DFT results

tetragonal calcium dicarbide (CaC2) (space group I4/mmm), at p = 15 GPa / SCAN / effective mass of electrons: 0.39 m_0
rocksalt calcium monosulfide / DFT-PBEsol (remark: without LO-TO splitting) / top zone-centre optical mode: 232 cm-1; vs lab value: highest zone-centre phonon = 229 cm⁻¹ (single crystal, infrared reflection)